{"formula": "hexagonal strontium monotelluride (SrTe)", "sg": "#194", "case": "(10-10)-oriented surface, 8.0 Å film", "expt.": "SrTe (Fm-3m): electron affinity 2.4 eV (temperature dependence of conductivity and thermionic emission)", "xc": "DFT-LDA", "electron affinity [eV]": 3.37}
{"formula": "V5Sn", "sg": "Cmmm", "xc": "r²SCAN+D3(BJ)", "formation energy [eV/atom]": -0.07}
{"formula": "rhombohedral HfZrTi3N5", "sg": "#160", "xc": "MACE-MPA-0 (machine-learned potential)", "shear modulus (Hill average) [GPa]": 147.3, "Young's modulus (Hill average) [GPa]": 372.0, "elastic constant C11 [GPa]": 448.9, "elastic constant C12 [GPa]": 156.5, "elastic constant C13 [GPa]": 175.9, "elastic constant C33 [GPa]": 433.9}
{"formula": "monoclinic ZnIn6GeN8", "sg": "#6", "case": "neutral In vacancy (site 6 of 6), 32-atom cell", "xc": "DFT (PBEsol)", "net spin moment of the cell [μB]": 2.989, "largest spin moment on one atom [μB]": 0.578}
{"formula": "tetragonal Pt8Pd(110) slab", "sg": "#139", "case": "11.7 Å film", "xc": "HSE06 hybrid DFT", "remark": "doubtful: it includes the strain energy of another functional's geometry", "surface energy [J/m2]": 2.01}
{"formula": "AgCdAlTe3", "sg": "Cm", "case": "(010) surface, 6.6 Å film", "xc": "HSE06 hybrid DFT", "surface energy [J/m2]": 0.26}
{"formula": "rhombohedral PtNiF2(11-20) slab", "sg": "#166", "case": "8.4 Å film", "xc": "HSE06 hybrid DFT", "density of states within about 0.2 eV of the Fermi level [states/eV per atom]": 0.076, "spin polarisation near the Fermi level [%]": -0.91, "largest spin moment on one atom [μB]": 1.779}
{"formula": "rhombohedral Rh2AgSn4", "sg": "#166", "xc": "DFT (PBEsol)", "remark": "without LO-TO splitting", "highest zone-center phonon frequency [cm-1]": 195}
{"formula": "LaPtInGa2", "sg": "P4/nmm", "case": "(100) surface, 6.6 Å film", "xc": "HSE06 hybrid DFT", "density of states within about 0.2 eV of the Fermi level [states/eV per atom]": 0.430}
{"formula": "TiTaAl", "sg": "P63/mmc", "case": "(10-10) surface, 3.9 Å film", "xc": "DFT (PBEsol)", "work function [eV]": 4.01}
{"formula": "orthorhombic Mn2HfWO8", "sg": "#65", "case": "F at the O position (next to 2 Mn and 1 W), 1 in 16", "xc": "DFT (PBEsol)", "remark": "not the ground state", "lattice constant a [Å]": 6.555, "lattice constant b [Å]": 6.676, "lattice constant c [Å]": 6.119, "mean distance from the doped site to its 3 nearest neighbours [Å]": 2.155, "change in volume per atom [%]": -0.916}
{"formula": "LaSc3O6", "sg": "R3", "case": "neutral Cu interstitial, 40-atom cell", "xc": "r²SCAN+D3(BJ)", "computed widest gap near the Fermi level [eV]": 2.510, "computed gap between filled and empty levels [eV]": 0.692}
{"formula": "monoclinic KCl2", "sg": "#12", "xc": "HSE12", "computed band gap [eV]": 4.77}
{"formula": "WNbS4", "sg": "P-6m2", "case": "neutral W vacancy, 24-atom cell, from the pure elements", "xc": "DFT-LDA", "remark": "doubtful: it includes the strain energy of another functional's geometry", "formation energy [eV]": 6.48}
{"formula": "orthorhombic Cu4In3Bi", "sg": "#25", "xc": "SG4", "density of states within about 0.4 eV of the Fermi level [states/eV per atom]": 0.376}
{"formula": "hexagonal ScV3B8", "sg": "#191", "case": "neutral B vacancy (site 1 of 2), 48-atom cell", "xc": "r2SCAN meta-GGA", "mean outward shift of the defect site's first shell of neighbours [Å]": 0.027, "largest shift of a host atom [Å]": 0.059}
{"formula": "cubic Hf4AuS8(001) slab", "sg": "#216", "case": "10.4 Å film", "xc": "r2SCAN meta-GGA", "work function [eV]": 4.60}
{"formula": "monoclinic ordered Ge0.9375Si0.0625", "sg": "#8", "case": "neutral Si vacancy, 64-atom cell, Ge-rich", "xc": "DFT (PBEsol)", "remark": "doubtful: it relaxed to a cell whose proportions differ from the given one's by over 8%", "formation energy [eV]": 2.31}
{"formula": "LaZr2Ga2", "sg": "I4/mmm", "case": "(100) surface, 8.5 Å film", "xc": "DFT (PBEsol)", "surface energy [J/m2]": 1.56}
{"formula": "orthorhombic Ti2RuCoSi2(100) slab", "sg": "#31", "case": "5.7 Å film", "xc": "BEEF-vdW", "remark": "doubtful: it includes the strain energy of another functional's geometry", "surface energy [J/m2]": 2.40}
{"formula": "tetragonal Cu2HgO4", "sg": "#141", "case": "neutral Hg vacancy, 28-atom cell", "xc": "HSE06 hybrid DFT", "remark": "doubtful", "computed widest gap near the Fermi level [eV]": 0.753}
{"formula": "orthorhombic Rb2Cu2HfTe4", "sg": "#21", "case": "Se at the Te position, 1 in 16", "xc": "HSE06 hybrid DFT", "computed widest gap near the Fermi level [eV]": 2.116, "computed gap between filled and empty levels [eV]": 2.116}
{"formula": "orthorhombic Sc3In2GaN6", "sg": "#38", "case": "neutral N vacancy (site 6 of 6), 24-atom cell, from the pure elements", "xc": "DFT (PBEsol)", "formation energy [eV]": 2.73}
{"formula": "orthorhombic Na2Pd3O4", "sg": "#71", "case": "neutral O vacancy, 36-atom cell, from the pure elements", "xc": "DFT (PBEsol)", "formation energy [eV]": 2.87}
{"formula": "tetragonal YRhBC", "sg": "#129", "case": "neutral C antisite on the B site, 32-atom cell", "xc": "rMS-RPBEl", "density of states within about 0.4 eV of the Fermi level [states/eV per atom]": 0.407}
{"formula": "tetragonal ScRh4", "sg": "#87", "xc": "DFT (PBEsol)", "density of states within about 0.2 eV of the Fermi level [states/eV per atom]": 1.016, "shear modulus (Hill average) [GPa]": 108.3, "Young's modulus (Hill average) [GPa]": 278.7, "elastic constant C11 [GPa]": 336.1, "elastic constant C12 [GPa]": 144.5, "elastic constant C13 [GPa]": 169.3}
{"formula": "monoclinic Ga4AlP3Sb2", "sg": "#8", "case": "Pb at the Ga position (site 2 of 4), 1 in 12", "xc": "PET-MAD-S 1.6 (machine-learned potential)", "substitution energy [eV]": 1.60}
{"formula": "tetragonal Ba2Zn4InGe3", "sg": "#115", "case": "neutral Zn vacancy (site 1 of 3), 30-atom cell", "xc": "DFT (PBEsol)", "density of states within about 0.4 eV of the Fermi level [states/eV per atom]": 0.338}
{"formula": "orthorhombic BaIn2S2Se2", "sg": "#66", "case": "N at the S position, 1 in 8", "xc": "HSE03", "computed widest gap near the Fermi level [eV]": 1.785, "computed gap between filled and empty levels [eV]": 1.785, "net spin moment of the cell [μB]": 1, "largest spin moment on one atom [μB]": 0.768}
{"formula": "cubic TiIrCoAl", "sg": "#216", "case": "Pt at the Ir position, 1 in 8", "xc": "r²SCAN+rVV10", "density of states within about 0.4 eV of the Fermi level [states/eV per atom]": 0.304, "spin polarisation near the Fermi level [%]": 96.96, "net spin moment of the cell [μB]": 9, "largest spin moment on one atom [μB]": 1.354}
{"formula": "tetragonal Y2HfN3", "sg": "#139", "xc": "rev-vdW-DF2", "remark": "doubtful: it includes the strain energy of another functional's geometry", "formation energy [eV/atom]": -1.97}
{"formula": "triclinic NiCO5", "sg": "#1", "case": "free-standing 2D crystal, 1 layer", "xc": "r²SCAN+rVV10", "cleavage energy [J/m2]": 0.31}